Task: estimate the DFT (LDA) result for Nb₂Cr₂CN (P4mm) (-3% uniaxial strain along [100]).
Answer: volume 10.8 Å³ per atom

Task: estimate the PBE+D3(BJ) result for CaZn4Cu (Cmmm) (+1.5% biaxial strain in the (001) plane).
Answer: density of states within about 0.2 eV of the Fermi level 0.436 states/eV per atom

Q: What does vdW-DF-C09 give for brookite titanium(IV) oxide (Pbca) (+3% uniaxial strain along [010])?
A: The hole mass (harmonic mean over directions) is 1.439 m_e.
Measurements on unstrained TiO2 (anatase, I41/amd) find a hole mass of 0.8 m_e (298 K).

Q: What does DFT-PBEsol give for CoZnOSe (P3m1)?
A: The formation energy is -0.40 eV per atom.

Task: estimate the DFT-PBE result for 4H-carborundum (+1.5% biaxial strain in the (0001) plane, other dimensions held) (remark: without LO-TO splitting).
Answer: highest zone-center phonon 876 cm⁻¹
Experiment gives unstrained SiC (3-layer polytype, F-43m) a highest zone-centre phonon of 795 cm⁻¹ (Raman).

Q: What does DFT-PBE give for rocksalt scandium(III) nitride?
A: The lattice constant a is 4.506 Å, the density is 4.280 g/cm³, the mean distance to the nearest neighbour is 2.253 Å, the shortest distance from N to its first shell of neighbours is 2.253 Å and the longest distance from N to its first shell of neighbours is 2.253 Å.
When it is measured, a = 4.501 Å (rock-salt, relaxed) and the density is 4.21 g/cm³ (cubic, theoretical density).

Task: estimate the DFT-PBE result for B1 zinc telluride.
Answer: bulk modulus 54 GPa
When ZnTe (zincblende, F-43m) is measured, the bulk modulus is 51 GPa.

Q: What does r²SCAN+rVV10 give for YInB₂N₄ (Cm) (at 10 GPa)?
A: The volume is 10.1 Å³ per atom.

Q: What does MACE-MPA-0 (machine-learned potential) give for Pb₃GeSn₂ (Imm2)?
A: The volume is 36.7 Å³ per atom.

Q: What does revPBE+D3(BJ) give for SbSeS (C2/m)?
A: The computed band gap is 0.55 eV.

Task: estimate the PET-OMat-S (machine-learned potential) result for WMo (Cmmm) (-1% biaxial strain in the (100) plane).
Answer: lowest optical phonon at the zone centre (negative if imaginary) 137.3 cm⁻¹

Q: What does DFT-PBE give for MgCoO₂ (P3m1) (remark: not the ground state)?
A: The largest spin moment on one atom is 2.525 μB.

Q: What does DFT-r2SCAN give for TiVSi₄ (F222) (+1% biaxial strain in the (100) plane)?
A: The density of states within about 0.2 eV of the Fermi level is 0.329 states/eV per atom, the energy relative to the unstrained cell is 3.332 meV/atom and the mean in-plane stress, positive in tension is 3.965 GPa.

Task: estimate the DFT-r2SCAN result for MnGeO₄ (Cmmm) (remark: not the ground state).
Answer: largest spin moment on one atom 2.763 μB

Q: What does DFT-PBE give for bcc elemental iron (Im3̄m) (-1.2% uniaxial strain along [001])?
A: The magnetic moment is 2.08 μB per atom.
Experiment gives unstrained Fe (Im-3m) a saturation moment per atom of 2.22 μB (magnetization).

Q: What does DFT-PBE give for MgZnTe2 (Cm)?
A: The formation energy is -0.70 eV per atom.